At the GGA-PBEsol level, the (101) surface of RhAs (space group Pnma) shows a work function of 5.05 eV.

According to r2SCAN+rVV10, Nb3Mo2 (space group P-3m1) has a net moment of 0.00 μB/atom.

At the r2SCAN meta-GGA level, the calcium aluminum tantalum oxide Ca$_{2}$AlTaO$_{6}$ (space group No. 14) shows a density of 5.76 g/cm³, an energy above competing phases of -31 meV/atom and a cohesive energy of 6.64 eV/atom.

At the r2SCAN, with independent particles level, the calcium cobalt germanide Ca$_{3}$Co$_{4}$Ge$_{4}$ (space group No. 217) shows a film's extinction coefficient k at 365 nm of 2.11 and a film's refractive index n at 365 nm of 2.35.

According to r2SCAN+rVV10, from the Fermi surface, C15 Bi$_{2}$Rb has a mean plasma frequency of 6.54 eV.

At the Meep, on r2SCAN level, the tantalum selenide Ta$_{2}$Se$_{3}$ (space group No. 11) shows a wire-grid extinction ratio at 365 nm of 24.8 dB and a wire-grid transmittance at 365 nm of 67 %.

According to r2SCAN+rVV10, PbIn$_{5}$Sb$_{3}$Te (space group No. 1) has a free path beyond which half of the heat is carried at 300 K by the Boltzmann equation in r2SCAN of 160.0 nm and a share of the heat-carrying phonons' scattering that is by four-phonon collisions at 300 K by the Boltzmann equation in r2SCAN of 19.4 %.

At the HSEsol level, the magnesium zinc telluride Mg$_{2}$ZnTe$_{3}$ (space group No. 9) shows a net moment of 0.00 μB/atom.

At the GGA-PBEsol level, intermetallic V$_{8}$Rh (space group No. 148) shows a resistivity at 300 K of a square wire 8 nm wide of 28.3 μΩ cm.

According to r2SCAN meta-GGA, intermetallic Y$_{2}$Co$_{2}$In (space group No. 65) has a mean ε2 of the transitions between bands from 800 to 2500 nm of 38.0, a mean absorption of a small sphere in water from 700 to 1350 nm of 5.4 μm² per μm³ and a mean absorption of a small sphere in water from 400 to 700 nm of 17.0 μm² per μm³.

According to r2SCAN meta-GGA, ScZrRu2 (space group Fm-3m) has an energy of formation of -0.72 eV/atom.

At the r2SCAN meta-GGA level, the (10$\bar{1}$) surface of barium sulfide BaS$_{2}$ (space group No. 15) shows a surface energy of 0.26 J/m2.

According to r2SCAN meta-GGA, intermetallic SrNi$_{3}$Ga$_{2}$ (space group No. 65) (spin-orbit: if heavy) has a phonon-limited resistivity at 300 K along the best direction in r2SCAN, with any correction for spin-orbit coupling of 17.72 μΩ cm, a ratio of the highest to the lowest resistivity by direction in r2SCAN, with any correction for spin-orbit coupling of 1.47, a phonon-limited resistivity at 77 K by Ziman's formula in r2SCAN, with any correction for spin-orbit coupling of 3.88 μΩ cm, a rise of the phonon-limited resistivity with temperature at 300 K in r2SCAN, with any correction for spin-orbit coupling of 0.355 % per K, a Drude lifetime of the electrons at 300 K in r2SCAN, with any correction for spin-orbit coupling of 9.3 fs and a plasma energy in r2SCAN, with any correction for spin-orbit coupling of 4.85 eV.

According to r2SCAN+rVV10, hexagonal CePO$_{4}$ (remark: the magnetic order is undecided) has a net moment of 0.06 μB/atom.

According to GGA-PBEsol, Y4AsTe3 (space group Cmmm) has a net moment of 0.00 μB/atom.

According to r2SCAN meta-GGA, cubic Laves phase Zn$_{2}$Mg has an energy of formation of -0.15 eV/atom. Measurements on Zn2Mg (Zn2Mg type (C14), P63/mmc) find a formation enthalpy of -32.7 kJ/mol (298 K).

According to Boltzmann equation in r2SCAN+U, with Pt's mass set to 58.7, the platinum vanadium oxide Pt$_{4}$V$_{2}$O$_{9}$ (space group No. 15) (temperature: 300, grain: 20, mass of: Pt, mass: 58.7) (remark: without scattering by spins) has a lattice thermal conductivity along b at 300 K by the Boltzmann equation in r2SCAN+U, with one element's mass changed of 5.40 W/(m K), a lattice thermal conductivity along c at 300 K by the Boltzmann equation in r2SCAN+U, with one element's mass changed of 7.24 W/(m K) and a mean lattice thermal conductivity in grains of 20 nm at 300 K by the Boltzmann equation in r2SCAN+U, with one element's mass changed of 2.70 W/(m K).

At the r2SCAN meta-GGA level, the bismuth tungsten oxide Bi$_{2}$WO$_{6}$ (space group No. 41) shows an energy of formation of -1.84 eV/atom. As measured, Bi2WO6 (Pca21) has a formation enthalpy of -1441 kJ/mol (oxide-melt solution calorimetry).

At the r2SCAN+rVV10 level, the (101) surface of promethium mercury telluride PmHg$_{2}$Te (space group No. 63) shows a work function of 3.57 eV.

At the r2SCAN meta-GGA level, intermetallic Na$_{4}$Sn (space group No. 166) shows a volume of 28.7 Å³/atom.

According to phonons at Γ and the response to a field (r2SCAN+rVV10), Sr$_{2}$P$_{2}$Se$_{6}$ (space group No. 14) has a static permittivity, as AMSET was given it of 9.2 and a polar phonon's effective energy of 19 meV.

According to strained cells' stresses (r2SCAN+rVV10), ZnGeAsP (space group I212121) has a longitudinal modulus, as AMSET was given it of 145 GPa.

According to r2SCAN0, BiAlB$_{2}$O$_{6}$ (space group No. 5) has a theoretical least direct gap of 7.24 eV, a density of 4.41 g/cm³ and an energy above competing phases of 24 meV/atom.

At the r2SCAN meta-GGA level, the europium gadolinium telluride EuGd$_{2}$Te$_{4}$ (space group No. 10) shows a free path beyond which half of the heat is carried at 300 K by the Boltzmann equation in r2SCAN of 22.1 nm and a share of the heat-carrying phonons' scattering that is by four-phonon collisions at 300 K by the Boltzmann equation in r2SCAN of 8.1 %.